DFT results

crystal	space group	case	measured	method	remark	result
Ti5Si3 (pentatitanium trisilicide)	P6_3/mcm	Sb_Si, sublattice concentration 1/18	-	HSE06 hybrid DFT	-	density of states within about 0.4 eV of the Fermi level 0.425 states/eV per atom
ZrTa2Al4	I4/mmm	neutral Zr-on-Al antisite, 28-atom cell, from the pure elements	-	MACE-MPA-0 (machine-learned potential)	-	defect formation energy 1.3 eV
Sc2YN3	P-3m1	neutral v_Y, 24-atom supercell	-	WC	-	density of states within about 0.4 eV of the Fermi level 0.369 states/eV per atom
ZnSn3Cd2O6	Cm	neutral Cu_i, 24-atom supercell, referenced to the pure elements	-	r2SCAN-L	doubtful: it includes the strain energy of another functional's geometry	defect formation energy 1.6 eV
orthorhombic magnesium silicon nitride	Pna2_1	Co_Mg, sublattice concentration 1/8	-	LDA+U	-	net spin moment of the cell 3 μB; largest spin moment on one atom 2.535 μB
Al2PtHf2	P4/mbm	neutral Hf_Pt, 40-atom supercell, referenced to the pure elements	-	DFT (PBEsol)	-	defect formation energy 4.2 eV
Al2BaTe4	P4/nbm	-	volume 34.77 Å³/atom (diffraction)	MACE-MPA-0 (machine-learned potential)	-	volume 37 Å³ per atom
LaPt4Zn6	P-6m2	Au substituting for Zn (11-fold site), 1 in 18	-	r2SCAN meta-GGA	-	lattice constant a 7.268 Å; lattice constant c 4.106 Å; mean distance from the doped site to its 11 nearest neighbours 2.844 Å; change in volume per atom 0.735 %
bcc iron	Im-3m	Al_Fe, sublattice concentration 1/32	-	DFT (PBEsol)	-	density of states within about 0.4 eV of the Fermi level 0.924 states/eV per atom; spin polarisation near the Fermi level 32.11 %; net spin moment of the cell 64.22 μB; largest spin moment on one atom 2.178 μB
AgPtMn2	F222	-	-	SevenNet-l3i5 (machine-learned potential)	-	shear modulus (Hill average) 39.11 GPa; Young's modulus (Hill average) 107.0 GPa; Poisson's ratio (Hill average) 0.367; longitudinal speed of sound in a polycrystal 4.072 km/s; transverse speed of sound in a polycrystal 1.866 km/s; elastic Debye temperature 252.4 K
Zn4Sc2MgCa	R-3m	-	-	r2SCAN meta-GGA	-	density of states within about 0.4 eV of the Fermi level 0.495 states/eV per atom
Sn2VTi2S10	C2/m	two-dimensional structure, number of layers: 1	-	HSE06+D3(BJ)	-	calculated band gap 0.9 eV
In4AuIrSr2(010)	Amm2	film 4.5 angstroms in thickness	-	DFT (PBEsol)	-	calculated band gap 0.0 eV
Sc2CF2	R-3m	two-dimensional structure, 3 ML	-	r2SCAN+D3(BJ)	-	ionization potential 5.1 eV
In3Rh2La3	P-62m	-	-	HSE06 hybrid DFT	-	volume 26 Å³ per atom
orthorhombic ytterbium fluoride(010)	-	film 10.1 angstroms in thickness	-	r2SCAN meta-GGA	-	work function 8.6 eV